Computed values

crystal, space group, case, functional, remark, result, measured
Co3Ge2S2, R-3m, -, DFT (PBEsol), -, cell parameter a 5.099 Å; c lattice constant 12.30 Å; mass density 6.948 g/cm³; average nearest-neighbour interatomic distance 2.238 Å; min. Co–1NN distance 2.119 Å; longest center-to-vertex distance in the Co coordination polyhedron 2.119 Å, -
Sr₂PdO₃, Immm, +0.75% biaxial strain in the (100) plane, DFT (PBE), -, cell parameter a 3.569 Å; lattice parameter b 4.063 Å; c lattice constant 12.98 Å; mass density 5.816 g/cm³; average nearest-neighbour interatomic distance 2.205 Å; min. O–1NN distance 2.032 Å, "Sr2PdO3 (Immm): a = 3.544, b = 3.97, c = 12.84 Å (diffraction, on the paper's own axes); unstrained Sr2PdO3 (Immm): density = 6.06 g/cm³ (X-ray density, X-ray powder diffraction)"
ordered Hf₀.₂Ti₀.₈Se₂, P-3m1, -1.6% biaxial strain in the (0001) plane, PBE+D3(BJ), -, cell parameter a 3.478 Å; c lattice constant 29.59 Å; mass density 6.211 g/cm³; average nearest-neighbour interatomic distance 2.558 Å; min. Ti–1NN distance 2.540 Å; longest center-to-vertex distance in the Ti coordination polyhedron 2.541 Å, -
Ni₂₀B₆Sn₃, Fm-3m, -3% uniaxial strain along [111], DFT (r2SCAN), -, cell parameter a 10.55 Å; mass density 9.025 g/cm³; average nearest-neighbour interatomic distance 2.111 Å; min. Ni–1NN distance 2.024 Å; longest center-to-vertex distance in the Ni coordination polyhedron 2.141 Å; strain averaged over the two transverse directions 1.020 %, unstrained Ni20B6Sn3 (Fm-3m): a = 10.598 Å (diffraction)
BaAg₂SnSe₄, I222, -, DFT (PBE), -, cell parameter a 7.146 Å; lattice parameter b 7.712 Å; c lattice constant 8.571 Å; mass density 5.538 g/cm³; average nearest-neighbour interatomic distance 2.681 Å; min. Ag–1NN distance 2.565 Å, "a = 7.116, b = 7.499, c = 8.337 Å (on the paper's own axes), density = 5.88 g/cm³ (orthorhombic, X-ray density)"
LuGaO3, P63/mmc, -2.4% uniaxial strain along [1-100], DFT (PBEsol), -, cell parameter a 3.362 Å; c lattice constant 11.68 Å; mass density 8.375 g/cm³; average nearest-neighbour interatomic distance 1.977 Å; min. Ga–1NN distance 1.918 Å; longest center-to-vertex distance in the Ga coordination polyhedron 1.961 Å, unstrained LuGaO3 (phase not stated): density = 8.8 g/cm³
Bi₂AlFeO₆, R3, -1.5% uniaxial strain along [0001], DFT (PBEsol), not the ground state, cell parameter a 5.487 Å; c lattice constant 13.35 Å; mass density 8.538 g/cm³; average nearest-neighbour interatomic distance 1.999 Å; min. Bi–1NN distance 2.322 Å; longest center-to-vertex distance in the Bi coordination polyhedron 2.444 Å, -
MnMoO₄, Cmmm, -, DFT (LDA), -, cell parameter a 6.385 Å; lattice parameter b 6.554 Å; c lattice constant 2.783 Å; mass density 6.128 g/cm³; average nearest-neighbour interatomic distance 1.883 Å; min. Mo–1NN distance 1.923 Å, "MnMoO4 (monoclinic, C2/m): density = 4.05 g/cm³ (298 K)"
ordered W₀.₅Mo₀.₅N, P-3m1, +1.2% biaxial strain in the (0001) plane, DFT (PBEsol), -, cell parameter a 2.861 Å; c lattice constant 5.653 Å; mass density 12.75 g/cm³; average nearest-neighbour interatomic distance 2.172 Å; min. W–1NN distance 2.170 Å; longest center-to-vertex distance in the W coordination polyhedron 2.170 Å, -
Cu₆GaSn, Pmm2, -1.6% biaxial strain in the (001) plane, DFT (PBEsol), -, cell parameter a 4.172 Å; lattice parameter b 5.254 Å; c lattice constant 4.663 Å; mass density 9.254 g/cm³; average nearest-neighbour interatomic distance 2.543 Å; min. Sn–1NN distance 2.627 Å, -
SnGeSb₂Te₅, R3m, -1.2% biaxial strain in the (0001) plane, r2SCAN+rVV10, -, cell parameter a 4.223 Å; c lattice constant 54.90 Å; mass density 6.303 g/cm³; average nearest-neighbour interatomic distance 2.958 Å; min. Sn–1NN distance 2.935 Å; longest center-to-vertex distance in the Sn coordination polyhedron 2.935 Å, "unstrained SnGeSb2Te5 (trigonal, P-3m1): density = 6.46 g/cm³ (X-ray density)"
CoNi3Si8, Cmmm, +2% uniaxial strain along [001], DFT (PBE), -, cell parameter a 7.653 Å; lattice parameter b 10.66 Å; c lattice constant 3.907 Å; mass density 4.790 g/cm³; average nearest-neighbour interatomic distance 2.326 Å; min. Si–1NN distance 2.308 Å, -
Lu₉V₁₀Ge₁₀, Immm, -, DFT (PBE), -, cell parameter a 5.623 Å; lattice parameter b 13.47 Å; c lattice constant 13.98 Å, -
NaLuTi2O6, Amm2, -, DFT (PBE), -, cell parameter a 7.705 Å; lattice parameter b 5.445 Å; c lattice constant 5.653 Å; mass density 5.457 g/cm³; average nearest-neighbour interatomic distance 1.961 Å; min. Na–1NN distance 2.465 Å, -
ordered Mg₀.₃₇₅Cd₀.₁₂₅Zn₀.₅O, Pm, -, DFT (PBE), -, cell parameter a 7.848 Å; lattice parameter b 3.327 Å; c lattice constant 7.855 Å; mass density 4.673 g/cm³; average nearest-neighbour interatomic distance 2.002 Å; lattice parameter β (conventional cell) 95.03 °, -
ordered Ge₀.₅Sn₀.₅S₀.₅Se₀.₅, R3m, at 2 GPa, DFT (PBEsol), -, cell parameter a 3.945 Å; c lattice constant 19.58 Å; mass density 5.709 g/cm³; average nearest-neighbour interatomic distance 2.729 Å; min. Sn–1NN distance 2.756 Å; longest center-to-vertex distance in the Sn coordination polyhedron 2.996 Å, -
ordered PbS₀.₂₅Se₀.₇₅, I4/mmm, -, DFT (PBEsol), -, cell parameter a 6.056 Å; c lattice constant 24.23 Å; mass density 8.206 g/cm³; average nearest-neighbour interatomic distance 3.004 Å; min. Se–1NN distance 3.028 Å; longest center-to-vertex distance in the Se coordination polyhedron 3.116 Å, -
ordered Zn₀.₅Cd₀.₅O, Cm, -, DFT (PBE), -, cell parameter a 12.55 Å; lattice parameter b 3.439 Å; c lattice constant 6.044 Å; mass density 6.044 g/cm³; average nearest-neighbour interatomic distance 2.051 Å; lattice parameter β (conventional cell) 117.9 °, -
ordered Sn₀.₁₂₅Si₀.₈₇₅C, R3m, -, DFT (PBE), -, cell parameter a 3.157 Å; c lattice constant 62.22 Å; mass density 3.817 g/cm³; average nearest-neighbour interatomic distance 1.904 Å, -
WMoSe4, P-6m2, -0.8% biaxial strain in the (0001) plane, rev-vdW-DF2, -, cell parameter a 3.276 Å; c lattice constant 13.11 Å; mass density 8.119 g/cm³; average nearest-neighbour interatomic distance 2.538 Å; min. Se–1NN distance 2.534 Å; longest center-to-vertex distance in the Se coordination polyhedron 2.541 Å, -
Gd₂CuO₄, I4/mmm, -0.5% uniaxial strain along [001], DFT (PBE), -, cell parameter a 3.915 Å; c lattice constant 11.91 Å; mass density 8.040 g/cm³; average nearest-neighbour interatomic distance 2.146 Å; min. Cu–1NN distance 1.957 Å; longest center-to-vertex distance in the Cu coordination polyhedron 1.957 Å, "unstrained Gd2CuO4 (tetragonal, I4/mmm): a = 3.89, c = 11.85 Å"
elpasolite K₂LiScF₆, -, at 6 GPa, DFT (PBE), -, cell parameter a 7.990 Å; mass density 3.179 g/cm³; average nearest-neighbour interatomic distance 2.157 Å; average of the 12 shortest interatomic distances from the K site 2.825 Å, -
ThTc₂Si₂, I4/mmm, +0.8% biaxial strain in the (001) plane, DFT (r2SCAN), -, cell parameter a 4.320 Å; c lattice constant 9.584 Å; mass density 8.987 g/cm³; average nearest-neighbour interatomic distance 2.583 Å; strain perpendicular to the (001) plane -1.074 %, -
CuS₂, Cmcm, at 20 GPa, rev-vdW-DF2, -, cell parameter a 3.342 Å; lattice parameter b 10.22 Å; c lattice constant 4.614 Å; mass density 5.380 g/cm³; average nearest-neighbour interatomic distance 2.272 Å; average of the 4 shortest interatomic distances from the S site 2.298 Å, "CuS2 (pyrite type, Pa-3) at ambient pressure: density = 4.24 g/cm³"
Co₃Ni₃PdZn, P4mm, -0.5% biaxial strain in the (110) plane, DFT (PBEsol), -, cell parameter a 2.539 Å; c lattice constant 13.94 Å; mass density 9.699 g/cm³; average nearest-neighbour interatomic distance 2.455 Å; min. Co–1NN distance 2.411 Å; longest center-to-vertex distance in the Co coordination polyhedron 2.611 Å, -
HfTiSiGe, Pm, -, DFT (PBEsol), -, cell parameter a 5.170 Å; lattice parameter b 3.677 Å; c lattice constant 7.273 Å; mass density 8.391 g/cm³; average nearest-neighbour interatomic distance 2.545 Å; lattice parameter β (conventional cell) 110.6 °, -
Fe₃PtNi, P4mm, -, DFT (PBEsol), -, cell parameter a 2.655 Å; c lattice constant 17.03 Å; mass density 11.66 g/cm³; average nearest-neighbour interatomic distance 2.495 Å; min. Pt–1NN distance 2.639 Å; longest center-to-vertex distance in the Pt coordination polyhedron 2.662 Å, -
ordered Bi₂S₁.₅Te₁.₅, R3m, +2% uniaxial strain along [1-100], PBE+D3(BJ), -, cell parameter a 4.246 Å; c lattice constant 57.12 Å; mass density 7.437 g/cm³; average nearest-neighbour interatomic distance 2.955 Å; min. Te–1NN distance 3.021 Å; longest center-to-vertex distance in the Te coordination polyhedron 3.043 Å, -
NiCu₇In₄, P-3m1, -, DFT (r2SCAN), -, cell parameter a 4.316 Å; c lattice constant 10.85 Å; mass density 9.131 g/cm³; average nearest-neighbour interatomic distance 2.627 Å; min. Cu–1NN distance 2.599 Å; longest center-to-vertex distance in the Cu coordination polyhedron 3.085 Å, -
EuIr2Ga3, Cmcm, -, PBE+U, -, cell parameter a 10.07 Å; lattice parameter b 7.989 Å; c lattice constant 5.689 Å, -
CrMn3P4O16, Pm, -, PBE+U, -, cell parameter a 4.866 Å; lattice parameter b 5.970 Å; c lattice constant 9.842 Å; lattice parameter β (conventional cell) 90.90 °, -
LiSbHf2O6, I-42m, at 8 GPa, DFT (PBEsol), -, cell parameter a 5.467 Å; c lattice constant 8.066 Å; mass density 8.012 g/cm³; average nearest-neighbour interatomic distance 2.102 Å; min. Li–1NN distance 2.501 Å; longest center-to-vertex distance in the Li coordination polyhedron 2.734 Å, -